Simulation summary

With DFT-r2SCAN, we obtain for V_{O}^0 (site 1 of 6) in TaNbO5 (tantalum niobium oxide) (C2) (28-atom supercell, elemental reference states) a formation energy E_f of 6.8 eV.
Calculations on Cu_{Ag}^0 (next to 9 Ag and 3 Cu) in intermetallic Ag8Cu (P-31m) (27-site supercell, μ_Cu at the Cu-rich limit) with DFT-PBEsol yield a formation energy E_f of 0.4 eV.
Calculations on Ta4SnC2As (P-6m2) with TASK yield a density of electronic states g(E) within roughly 0.4 eV on either side of the Fermi level of 0.352 states/eV per atom.
With DFT-PBEsol, we obtain for the (001) surface of CoCr2Se4 (cobalt chromium selenide) (C2/m) (d_slab = 10.9 Å) (remark: doubtful: the cells may differ in a second way, such as a distortion that only some of them made, so their differences needn't come from the stated change) an avg. NN distance rNN of 2.322 Å and a minimum atomic pair distance r_min of 2.234 Å.
Calculations on the (110) surface of TiRuRhAl (F-43m) (6.4 Å film) with PET-OMAD-S (machine-learned potential) yield a surface energy γ of 2.5 J/m².
With DFT-r2SCAN, we obtain for V_{Si}^0 in Pd2Si (palladium silicide) (P4/nmm) (24-site supercell) a mean outward displacement of first-shell atoms from the defect site of 0.053 Å and a largest displacement of a host atom of 0.187 Å.
With BEEF-vdW, we obtain for a neutral Au-on-Sc antisite (14-fold site) in Sc3CoAu2 (P4/mmm) (24-atom cell, from the pure elements) (remark: doubtful: it includes the strain energy of another functional's geometry) a formation energy E_f of 0.6 eV.
In experiments on InP0.4As0.6 (alloy, F-43m), the band gap is 0.79 eV (film, 77 K, photoluminescence). Calculations on ordered InP0.4As0.6 (F222) with DFT-r2SCAN yield a calculated max. energy gap near EF of 0.419 eV and a calculated E_gap (HOMO-LUMO) of 0.419 eV.
Calculations on Bi_{Ge} (site 9 of 13) in ordered Ge0.8125Si0.1875 (R3m) (1 in every 39 substituted) with DFT-HSE06 yield an energy of substitution of 1.7 eV.
Calculations on La6Rh2CoPt (R3) with MS-PBEl yield a density of electronic states g(E) within roughly 0.4 eV on either side of the Fermi level of 0.722 states/eV per atom.
When Zn2Mo3O8 (P63mc) is measured, the band gap is 1.9 eV. With mBEEF, we obtain for Zn2Mo3O8 (zinc molybdenum oxide) (P63mc) (remark: doubtful: this method may have relaxed the cell to another structure than the given one) a calculated max. energy gap near EF of 0.946 eV and a calculated E_gap (HOMO-LUMO) of 0.946 eV.
With HSE03, we obtain for a sheet of MgV2O2F8 an EA of 5.8 eV.
Calculations on Ta_{Ni}^0 in intermetallic TaNi3 (Pm-3n) (32-site supercell, μ_Ni at the Ni-rich limit) with DFT-HSE06 (remark: doubtful: it includes the strain energy of another functional's geometry) yield a formation energy E_f of 1.9 eV.
Calculations on the (11-20) surface of BiGaO3 (bismuth gallium oxide) (R-3) (d_slab = 5.2 Å) with DFT-r2SCAN yield an avg. NN distance rNN of 1.889 Å, a film thickness t from the outermost nuclear positions of 4.822 Å and a minimum atomic pair distance r_min of 1.783 Å.
With N12, we obtain for Ga_{i}^0 in intermetallic Ca2AuGa (Fm-3m) (32-atom supercell, elemental reference states) (remark: doubtful: it includes the strain energy of another functional's geometry) a formation energy E_f of 0.8 eV.
Calculations on a sheet of CrPS3Te with HISS yield an IP of 7.0 eV.
Calculations on the (101) surface of Sc5Au4In (P4/mmm) (6.6 Å film) with DFT (LDA) yield a vacuum work function of 3.8 eV.
With DFT-PBEsol, we obtain for the (100) surface of LaCuRhGe2 (lanthanum copper rhodium germanide) (I-4m2) (d_slab = 4.2 Å) a surface energy γ of 1.3 J/m².
Calculations on Ca_{Y} (site 1 of 4) in Y4Al4O11 (yttrium aluminum oxide) (Pm) (1 in every 8 substituted) with DFT-HSE06 (remark: doubtful) yield a calculated max. energy gap near EF of 2.726 eV and a total magnetic moment per cell of 0.999 μB.
With rMS-RPBEl, we obtain for the (110) surface of USb (uranium antimonide) (Fm-3m) (d_slab = 8.6 Å) a density of electronic states g(E) within roughly 0.2 eV on either side of the Fermi level of 1.968 states/eV per atom, a spin polarisation near the Fermi level of 80.41 % and a max. atomic spin moment ms of 2.741 μB.
With DFT-PBEsol, we obtain for ordered CuIn0.5Al0.5SSe(100) (C2) (d_slab = 11.0 Å) an EA of 4.0 eV.
With DFT (LDA), we obtain for V_{Al}^0 in Al2BAs3 (I-4m2) (30-atom supercell, elemental reference states) (remark: doubtful: it includes the strain energy of another functional's geometry) a formation energy E_f of 2.9 eV.
With r²SCAN+SOC, we obtain for the (11-20) surface of SrHfP2 (strontium hafnium phosphide) (R3m) (d_slab = 11.5 Å) an EA of 3.3 eV.
Calculations on the (110) surface of KLiMgO2 (potassium lithium magnesium oxide) (C2/m) (d_slab = 9.5 Å) with r²SCAN+D4 yield a surface energy γ of 1.4 J/m².
With DFT-PBEsol, we obtain for intermetallic TaMo7W (Imm2) a density of electronic states g(E) within roughly 0.4 eV on either side of the Fermi level of 0.526 states/eV per atom and an energy relative to the composition-weighted average of TaW8 and TaMo8 in their I4/mmm forms of -4.807 meV atom⁻¹.
Calculations on KYSiSe3S (P21) with DFT-HSE06 yield a formation enthalpy of -1.4 eV per atom.
With DFT-HSE06, we obtain for S_{B} in Ta3B2 (tantalum boride) (P4/mbm) (1 in every 12 substituted) (remark: doubtful: it includes the strain energy of another functional's geometry) an energy of substitution of 0.8 eV.
With MACE-MPA-0 (machine-learned potential), we obtain for HfTaGe (hafnium tantalum germanide) (Pnma) an atomic volume of 18 Å^3/atom.
With DFT-PBEsol, we obtain for intermetallic LaGa2Al4 (Cmmm) a lowest zone-centre optic mode frequency (negative when imaginary) of 92.82 cm-1.
With DFT-HSE06, we obtain for V_{Ta}^0 in intermetallic Ti3TaSn2 (P-3m1) (54-atom supercell, elemental reference states) (remark: doubtful: it includes the strain energy of another functional's geometry) a formation energy E_f of 1.7 eV.
With DFT-PBEsol, we obtain for a (001) film of intermetallic Au2Cu3 (around 15 Å in thickness) a vacuum work function of 5.0 eV.
Calculations on Se_{Zn} in gahnite (ZnAl2O4) (1 in every 4 substituted) with r²SCAN+rVV10 yield an energy of substitution of 6.3 eV.